Computed values

When NiZr (CrB type, Cmcm) is measured, the band gap is 0 eV (a metal, no gap). According to LAK, NiZr (Pm-3m) has a computed band-gap energy of 0.00 eV.
At the PBE+rVV10L level, SbAlPAs (Pmm2) (at 1 GPa) shows a density of states within about 0.2 eV of the Fermi energy of 0.296 states/eV per atom and a mean carrier speed at the Fermi energy of 5.609 10⁵ m/s.
At the DFT-PBE level, Pb3S2Se (Cmcm) (remark: doubtful: the cells may differ in a second way, such as a distortion that only some of them made, so their differences needn't come from the stated change) shows a mass per unit volume of 7.530 g/cm³ and a mean nearest-neighbour distance of 2.992 Å.
According to GFN1-xTB (tight binding), hexagonal boron nitride (uniaxial [1-100] strain of +3%, laterally clamped) has a strain energy Es of 20.62 meV per atom and an axial stress under uniaxial loading (tensile positive) of 23.32 GPa.
At the PBE+D3(BJ) level, CdSn2ZnO4 (P4mm) (at 6 GPa) shows a mean atomic volume of 14.2 A^3/atom.
At the rVV10 level, GeBi2Sb2Se7 (P3m1) (remark: without LO-TO splitting) shows a highest phonon wavenumber at q = 0 (without LO–TO splitting) of 187 cm^-1.
At the DFT (LDA) level, chalcopyrite copper gallium selenide (+1.5% (001) biaxial strain) shows a lattice strain perpendicular to the (001) planes of -1.863 %.
According to DFT-PBE, rhombohedral HgCdC2O6 (R-3) (using the HgZnC2O6 cell parameters) has a computed direct gap Eg,dir of 2.601 eV.
According to rSCAN, a sheet of Sn3S2Te3Se has a computed direct gap Eg,dir of 0.840 eV.
At the DFT-PBE level, tetragonal Sc6CdB2Sb (P4/mmm) (uniaxial [001] strain of +3.6%, laterally clamped) shows a density of states within about 0.2 eV of the Fermi energy of 0.665 states/eV per atom.
According to PBE+U, orthorhombic Cu2FeSiTe4 (Fmm2) (-1.6% (001) biaxial strain) has a magnetization M of 0.00 Bohr magnetons per atom.
According to rev-vdW-DF2, trigonal chromium dibromide (P-3m1) has a density of states within about 0.2 eV of the Fermi energy of 1.245 states/eV per atom, a mean carrier speed at the Fermi energy of 1.394 10⁵ m/s, a spin polarization near EF of 100 % and a maximum site-projected spin moment of 3.656 μ_B.
According to DFT-PBEsol, γ-silicon nitride (Fd-3m) (+0.8% (110) biaxial strain) (remark: doubtful) has a hole conductivity effective mass (directional harmonic mean) of 0.764 m₀.
At the DFT-PBEsol level, tetragonal magnesium cadmium sulfide (MgCd4S5) (I-4m2) (using the MgCd4Se5 cell parameters) shows a mean nearest-neighbour distance of 2.617 Å and an average distance from the S site to its 4 nearest neighbors of 2.624 Å.
Experimentally, TaNb (alloy, Im-3m) has a Debye temperature of 260 K (calorimetric, low-temperature specific heat). According to DFT-PBE, orthorhombic TaNb intermetallic (Cmmm) has a transverse wave speed cT in a polycrystalline solid of 2.041 km s⁻¹ and a Debye temperature from elastic constants of 260.3 K.
At the DFT-PBE level, SnGeTe2 (Pmn21) (remark: doubtful) shows a density of states within about 0.2 eV of the Fermi energy of 0.036 states/eV per atom.
According to DFT-r2SCAN, orthorhombic barium tantalum oxide (Ba2Ta2O7) (Imma) (+2.25% (010) biaxial strain) has a strain energy Es of 11.02 meV per atom and an average in-plane normal stress (+ tensile, − compressive) of 5.339 GPa.
At the DFT (LDA) level, trigonal PbWS3Se (P3m1) shows a density of states within about 0.2 eV of the Fermi energy of 0.683 states/eV per atom.
According to SevenNet-l3i5 (machine-learned potential), Ni6BSi2 (P-62m) (+0.75% shear strain between [1-100] and [11-20]) has a strain energy Es of 0.117 meV per atom and a shearing stress of 0.480 GPa.
According to DFT-PBEsol, monoclinic SnSiO4 (P21/c) (under 8 GPa pressure) has a mean atomic volume of 9.5 A^3/atom.
At the PET-OMat-S (machine-learned potential) level, rhombohedral Mg2AsBr (R3m) (under 2 GPa pressure) (remark: without LO-TO splitting) shows a highest phonon wavenumber at q = 0 (without LO–TO splitting) of 334 cm^-1.
At the DFT-PBE level, trigonal indium gallium phosphide (InGaP2) (P3m1) (-1.6% (0001) biaxial strain) shows a mean atomic volume of 23.0 A^3/atom.
According to WC, monoclinic aluminum scandium indium nitride (Al2ScInN4) (P2/m) (uniaxial [001] strain of +1.6%) has a computed direct gap Eg,dir of 1.859 eV.
Measurements on unstrained Li3N (P6/mmm) find a band gap of 2.2 eV (300 K). At the DFT-PBE level, α-lithium nitride (+1% (0001) biaxial strain) shows a computed band-gap energy of 1.04 eV.
According to DFT (LDA), trigonal cadmium zinc sulfide (CdZn2S3) (P3m1) (+1.2% (0001) biaxial strain) has a strain energy Es of 2.422 meV per atom and an average in-plane normal stress (+ tensile, − compressive) of 1.631 GPa.
At the EAM (force field) level, monoclinic Fe7Pt4Ni3 intermetallic (Pm) shows a mean atomic volume of 12.0 A^3/atom.
According to DFT-PBEsol, trigonal Mg3SiGe2N6 (P31c) has a mass per unit volume of 3.945 g/cm³, a mean nearest-neighbour distance of 1.820 Å, a unit-cell parameter a of 5.487 Å and a unit cell dimension c of 10.67 Å.
At the DFT-PBE level, tetragonal lead aluminum hafnium oxide (PbAl2HfO6) (P4/mmm) shows a mean atomic volume of 10.4 A^3/atom.
At the DFT-r2SCAN level, trigonal magnesium cadmium zinc sulfide (MgCd4ZnS6) (P3m1) (-1.2% (10-10) biaxial strain) shows a hole conductivity effective mass (directional harmonic mean) of 0.539 m₀, a strain energy Es of 2.061 meV per atom and an average in-plane normal stress (+ tensile, − compressive) of -1.059 GPa.
Experimentally, unstrained LiZnN (F-43m) has a band gap of 1.98 eV (photoacoustic spectroscopy). According to HSE06@PBE, cubic lithium zinc nitride (F-43m) (+0.8% (110) biaxial strain) has a computed direct gap Eg,dir of 1.832 eV.
At the SevenNet-l3i5 (machine-learned potential) level, Cd5ZnSSe5 (Pm) (+2.4% uniaxial strain along [010]) shows a strain energy Es of 2.109 meV per atom and an axial stress under uniaxial loading (tensile positive) of 0.987 GPa.
According to PET-OMat-S (machine-learned potential), monoclinic Ru5Rh intermetallic (C2/m) (+0.8% (001) biaxial strain) has a strain energy Es of 3.557 meV per atom and an average in-plane normal stress (+ tensile, − compressive) of 5.033 GPa.